Computed values

tetragonal Br5Fr2NbSe(100) slab [I4mm], thickness t = 7.6 Å by HSE06 -> calculated band gap 2.62 eV
Ta4Al5 [I4/mmm], (110) surface, 12.5 Å film by r2SCAN-L -> calculated band gap 0.00 eV
monoclinic Se4Ti3(010) slab [C2/m], thickness t = 8.7 Å by optPBE-vdW -> calculated band gap 0.00 eV [experiment: bulk Se4Ti3 (C2/m): band gap = 0 eV (metallic, no gap)]
tetragonal Hf2RuZn [P4/mmm] by HSE06 -> calculated band gap 0.00 eV
monoclinic AlGa2Li3O6 [Cm] by evGW@r2SCAN -> calculated band gap 4.33 eV
A-type O3Sm2 by HISS (remark: doubtful: the run may have ended in a false, metastable or unconverged electronic or spin state) -> calculated band gap 0.00 eV [experiment: O3Sm2 (phase not stated): band gap = 4.9 eV]
orthorhombic N3WY [Ama2] by HSE06 -> calculated band gap 2.51 eV
orthorhombic Ca2FeO8PtSr2 [Amm2] by r2SCAN -> calculated band gap 0.00 eV